crystal	symmetry	system	functional	remark	result	lab value
face-centered cubic Cu	-	+0.8% uniaxial strain along [111]	CHGNet 0.3.0 (machine-learned potential)	-	atomic volume 11.9 Å^3/atom	unstrained Cu (Fm-3m): volume 11.60 Å³/atom (diffraction)
hexagonal-diamond Ge	-	+1% uniaxial strain along [11-20]	DFT (LDA)	-	min. optical phonon freq. at Γ (imag. as negative) 52.99 cm-1	-
RhCo	R-3m	+2% uniaxial strain along [11-20]	DFT-PBE	-	average DOS within approximately ±0.2 eV of the Fermi level 1.485 states/eV per atom; average vF 3.431 10⁵ m/s; spin polarisation of the electronic states near the Fermi level -32.49 %; highest spin magnetic moment among all atomic sites 1.920 μ_B; total energy per atom referenced to zero strain 4.373 meV/atom; stress along the uniaxial loading direction (positive for tension) 5.440 GPa	-
Bi2O2Se	I4/mmm	-	WC	-	atomic volume 18.2 Å^3/atom	volume 18.49 Å³/atom (diffraction)
AlYN₂	No. 166	-	DFT-PBEsol	-	mh* (harmonic average over directions) 0.442 m_e; Hill-averaged shear modulus GH 109.9 GPa; isotropic Young's modulus in the Voigt–Reuss–Hill (VRH) scheme 278.1 GPa; elastic modulus C11 357.3 GPa; elastic modulus C12 130.9 GPa	-
Zr₂CaPbO₆	No. 160	-	DFT-PBE	doubtful	conduction-band effective mass 0.50 m_e	-
Al₂AgCo	No. 123	+2% uniaxial strain along [001]	DFT-PBEsol	-	min. optical phonon freq. at Γ (imag. as negative) 84.95 cm-1	-
Al₂CS	No. 166	+0.5% uniaxial strain along [1-100]	DFT-PBE	-	lattice parameter along the a axis 3.217 Å; unit cell dimension c 16.47 Å; mass per unit volume 3.318 g/cm^3; mean nearest-neighbour distance 2.220 Å; shortest bond length from Al to its first coordination sphere 2.119 Å; maximum first-shell bond length around aluminum 2.130 Å	-